How well do first-principles methods describe C4H6N2O4S (P-1)?

Volume: expt.: 9.48 Å³/atom (100 K, diffraction) | calculated: r²SCAN+rVV10 9.09 Å³/atom